Computed values

| Formula | Space group | Case | Functional | Remark | Result | observed |
|---|---|---|---|---|---|---|
| CuAlTe2 | I-42d | (110) surface, 6.4 Å film | GGA-PBEsol | doubtful: the gap is so narrow that the bands may be crossed or inverted | calculated band gap 0.12 eV | bulk CuAlTe2 (I-42d): band gap = 2.06 eV |
| epsilon-FeSi-type nickel monosilicide | - | - | PET-OMat-S (machine-learned potential) | - | cell volume per atom 11.4 Å³/atom | NiSi (Pnma): volume = 12.10 Å³/atom (diffraction) |